{"formula": "2H-S2W", "case": "V_S⁰ center, supercell of 24 atoms, under tungsten-rich conditions", "xc": "revTPSS", "remark": "doubtful: it includes the strain energy of another functional's geometry", "defect formation enthalpy ΔH_f [eV]": 2.12}
{"formula": "Ni3PdSi4", "sg": "Pm", "case": "Cu_Ni center (site 3 of 3), 1 of 12 replaced", "xc": "r2SCAN", "density of states N(E) averaged over approximately E_F ± 0.4 eV [states/eV per atom]": 0.269}
{"formula": "β-Ga2O3", "sg": "C2/m", "case": "(100) surface, 11.9 Å film", "xc": "PBE", "remark": "doubtful: it includes the strain energy of another functional's geometry", "E_surf [J/m²]": 0.40}
{"formula": "MoSSeTe2W", "case": "two-dimensional crystal", "xc": "PBE", "remark": "doubtful", "E_vac − E_CBM [eV]": 4.35}
{"formula": "CTa", "case": "(110)-oriented film, approximately 10 Å thick, with Nb on the outermost Ta sites", "xc": "WC", "density of states N(E) averaged over approximately E_F ± 0.2 eV [states/eV per atom]": 0.366}
{"formula": "AlGa3PAs2Sb", "sg": "P1", "case": "neutral P interstitial, 32-atom cell", "xc": "PBEsol", "total spin magnetic moment of the cell [μ_B]": 1, "largest single-site spin moment (m_max) [μ_B]": 0.179}
{"formula": "CrCuS4Ti", "sg": "Imma", "xc": "SevenNet-0 (machine-learned potential)", "volume [Å^3/atom]": 17.7}
{"formula": "Ga2InScSe6", "sg": "P-3m1", "case": "As_Se center (next to 3 Ga), 1 of 18 replaced", "xc": "r2SCAN+SOC", "density of states N(E) averaged over approximately E_F ± 0.4 eV [states/eV per atom]": 0.254}
{"formula": "orthorhombic GePd", "case": "(010)-oriented surface, 7.1 Å thick film", "xc": "PBE", "density of states N(E) averaged over approximately E_F ± 0.4 eV [states/eV per atom]": 0.436}
{"formula": "ordered Ga0.5Al1.5O3", "sg": "R-3", "case": "(11-20)-oriented surface, 7.3 Å thick film", "xc": "PBEsol", "E_vac − E_CBM [eV]": 4.28}
{"formula": "B6Ce", "sg": "Pm-3m", "case": "(111)-oriented surface, 4.7 Å thick film", "xc": "PBEsol", "mean NN distance [Å]": 1.790, "z_max − z_min of the slab's atomic positions [Å]": 3.131, "shortest interatomic distance [Å]": 1.621}
{"formula": "ReAg2Cl6", "sg": "R-3", "case": "Cd substituting for Ag, 25% Cd", "xc": "HSEsol", "calculated energy gap between occupied and unoccupied states [eV]": 0.000, "total spin magnetic moment of the cell [μ_B]": 5, "largest single-site spin moment (m_max) [μ_B]": 2.346}
{"formula": "antiperovskite Ca3OPb", "xc": "MACE-MPA-0 (machine-learned potential)", "incompressibility [GPa]": 53}
{"formula": "GaIn3Se2Te2", "sg": "Cm", "case": "two-dimensional crystal, 1-layer slab", "xc": "LDA", "remark": "doubtful", "E_vac − E_CBM [eV]": 4.38}
{"formula": "AlIn2P3", "sg": "P3m1", "case": "V_Al⁰ center, 24-site supercell", "xc": "PBE", "calculated largest energy gap near the Fermi level [eV]": 0.665, "calculated energy gap between occupied and unoccupied states [eV]": 0.000}
{"formula": "SSeTi", "sg": "P3m1", "case": "two-dimensional crystal, 1-layer slab", "xc": "PBE+D3(BJ)", "density of states N(E) averaged over approximately E_F ± 0.2 eV [states/eV per atom]": 0.262}
{"formula": "FeCoNi", "sg": "P3m1", "case": "(11-20) surface, 3.7 Å film", "xc": "PBEsol", "density of states N(E) averaged over approximately E_F ± 0.2 eV [states/eV per atom]": 1.336, "spin polarization near E_F [%]": -71.23, "largest single-site spin moment (m_max) [μ_B]": 2.870}
{"formula": "O4TaW", "sg": "Cmmm", "case": "(100)-oriented surface, 14.0 Å thick film", "xc": "PBEsol", "E_surf [J/m²]": 1.47}
{"formula": "ordered W0.75Mo0.25S2", "sg": "Cm", "xc": "PBE+D3(BJ)", "volume [Å^3/atom]": 17.3}
{"formula": "Pb3S4Sn", "sg": "Pm-3m", "xc": "PBEsol", "remark": "doubtful: the cell and its end members may not have kept one structure", "excess enthalpy over a mechanical mixture of Fm-3m PbS and Fm-3m SnS [meV per atom]": 5.850}
{"formula": "Al2CS", "sg": "P3m1", "case": "(11-20) surface, 5.2 Å film", "xc": "LDA", "E_vac − E_CBM [eV]": 4.01}
{"formula": "Sr2HfTiO6", "sg": "Fm-3m", "xc": "SevenNet-0 (machine-learned potential)", "incompressibility [GPa]": 169}
{"formula": "half-Heusler PtSbY", "case": "V_Pt⁰ center, 24-site supercell", "experiment": "undoped PtSbY (F-43m): band gap 0.16 eV (high-temperature resistivity)", "xc": "PBEsol", "calculated largest energy gap near the Fermi level [eV]": 0.212, "calculated energy gap between occupied and unoccupied states [eV]": 0.212}
{"formula": "MgGeN2", "sg": "R3m", "case": "(11-20) surface, 8.0 Å film", "xc": "LDA", "VBM depth below vacuum [eV]": 5.21}
{"formula": "PbZnSe2", "sg": "R3m", "case": "sheet, 1 layer", "xc": "PBE+D3(BJ)", "mean NN distance [Å]": 2.593, "z_max − z_min of the atomic positions [Å]": 4.999, "unit-cell parameter a [Å]": 4.046}
{"formula": "ordered Ge0.5Si0.5O2", "sg": "P-421m", "case": "(001)-oriented surface, 11.2 Å thick film", "xc": "HSE06@PBE", "calculated electronic band gap [eV]": 2.89}
{"formula": "As3Ga2In", "sg": "Cm", "case": "V_In⁰ center, +0.8% biaxial strain in the (10-10) plane (cubic {211}), 24-atom supercell, referenced to the pure elements", "xc": "PBEsol", "defect formation enthalpy ΔH_f [eV]": 2.68}
{"formula": "AlB3P4", "sg": "P-43m", "xc": "PBE", "remark": "doubtful", "average high-frequency dielectric constant": 9.805, "zero-frequency electronic refractive index (directional average)": 3.131}
{"formula": "Ni3Sn-type Ni3Zr", "case": "V_Zr⁰ center, supercell of 24 atoms, under nickel-rich conditions", "xc": "LDA", "remark": "doubtful: it includes the strain energy of another functional's geometry", "defect formation enthalpy ΔH_f [eV]": 3.90}
{"formula": "Ta2Ga3", "sg": "P4/m", "xc": "PET-OMat-S (machine-learned potential)", "volume [Å^3/atom]": 16.5}
{"formula": "Al2GaP3", "sg": "Imm2", "case": "(010)-oriented surface, 17.5 Å thick film", "xc": "PBE0@PBE", "VBM depth below vacuum [eV]": 6.35}
{"formula": "Ga4In2SSe3Te2", "case": "two-dimensional crystal", "xc": "WC", "remark": "doubtful: it includes the strain energy of another functional's geometry", "mixing energy relative to isostructural In6Se3Te2S and Ga6Se3Te2S sheets [meV per atom]": 5.719}